Simulation summary

When MgAl3Te4I (space group P3m1) is calculated with HSE06, the calculated minimum vertical gap between the valence and conduction bands is 2.13 eV.

We ran r2SCAN+rVV10 on CsAuH3 (space group P42/mnm) and found that its calculated minimum vertical gap between the valence and conduction bands is 3.00 eV.

In the lab, Ga2Te2Se (defect zincblende, vacancies without long-range order, F-43m) shows a band gap of 1.27 eV (optical transmission and reflectance). We ran HSE06 on Ga2Te2Se (space group Cc) and found that its calculated minimum vertical gap between the valence and conduction bands is 2.04 eV.

We ran r2SCAN on RhSCl (space group F-43m) and found that its calculated minimum vertical gap between the valence and conduction bands is 1.23 eV.

We ran PBEsol on NaCaP (space group Pmc21) and found that its calculated minimum vertical gap between the valence and conduction bands is 1.40 eV.

When rock-salt CrN (space group Fm-3m) is calculated with HSE06, the calculated minimum vertical gap between the valence and conduction bands is 1.87 eV.

When Ac2GeCl2 (space group P-3m1) is calculated with HSE06, the calculated minimum vertical gap between the valence and conduction bands is 1.12 eV.

When Li3GaAl2O6 (space group Pna21) is calculated with HSE06, the calculated minimum vertical gap between the valence and conduction bands is 6.32 eV.